In2NP (11-20) (P3m1), 3.8 Å thick; GGA-PBEsol; electron affinity: 3.80 eV
α-quartz GeO2 (0001) (P3121), 9.4 Å thick; GGA-PBE; electron affinity: 5.09 eV
WS2 (P63/mmc), 2D sheet, 1 ML; GGA-PBE; electron affinity: 3.60 eV [experiment: WS2 (R3m): electron affinity 3.62 eV (film, 1 layer, inverse photoemission with UPS)]
InAl2P3 (Imm2), (100) surface, 7.9 Å film; GGA-PBEsol; electron affinity: 4.26 eV
W4S3O5 (Cm), sheet, 1 layer; r2SCAN+rVV10 (remark: doubtful); electron affinity: 3.93 eV
4H-SiC (P63mc), (10-10) surface, 8.0 Å film, hydrogen-capped; HSE03; electron affinity: 2.00 eV
zinc-blende BP (110) (F-43m), 6.4 Å thick; r2SCAN+rVV10; electron affinity: 5.13 eV
InAl2AsSb2 (Cm), (010) surface, 8.7 Å film; r²SCAN; electron affinity: 3.93 eV
Sn2SSe (Amm2), sheet, 4 layers; LDA (remark: doubtful); electron affinity: 3.80 eV
monoclinic HfO2 (001), 13.2 Å thick; HSE06+D3(BJ); electron affinity: 2.79 eV [experiment: HfO2 (phase not stated): electron affinity 2.5 eV]
Li2SiO3 (110) (Cmc21), 4.7 Å thick; PBEsol+D3; electron affinity: 1.63 eV
Te (0001) (P3121), 6.0 Å thick; HSEsol; electron affinity: 5.57 eV [experiment: Te (P3121): electron affinity 4.6 eV]
Bi2Sb2SeTe5 (C2/m), 2D sheet, 3-layer; r2SCAN+rVV10; electron affinity: 4.57 eV
TiBrCl (100) (P4/nmm), 9.2 Å thick; GGA-PBEsol; electron affinity: 3.49 eV
rock-salt MgS (001) (Fm-3m), 7.8 Å thick; r²SCAN; electron affinity: 2.38 eV
WTeS (C2/m), 2D sheet, 2-layer; HSE06@PBE; electron affinity: 3.40 eV
ScSb3STe5, 2D sheet; GGA-PBEsol (remark: doubtful); electron affinity: 4.07 eV
SiO2, (0001) slab, thickness t ≈ 7 Å; r²SCAN; electron affinity: 4.71 eV
AlTaO4 (C2/m), (001) surface, 6.2 Å film; PBE0@PBE; electron affinity: 1.51 eV
CaHF (110) (F-43m), 5.7 Å thick; GGA-PBEsol; electron affinity: 0.86 eV
Na2O (111) (Fm-3m), 12.8 Å thick; GGA-PBE; electron affinity: 1.03 eV
ordered AlP0.4As0.6 (100) (I-4m2), 4.0 Å thick; r²SCAN; electron affinity: 3.53 eV
double perovskite TiLa2MgO6 (010), 11.3 Å thick; LDA; electron affinity: 3.14 eV
cassiterite (SnO2), (110) surface, 10.1 Å thick; LDA; electron affinity: 6.92 eV [experiment: SnO2 (P42/mnm): electron affinity 4.3 eV]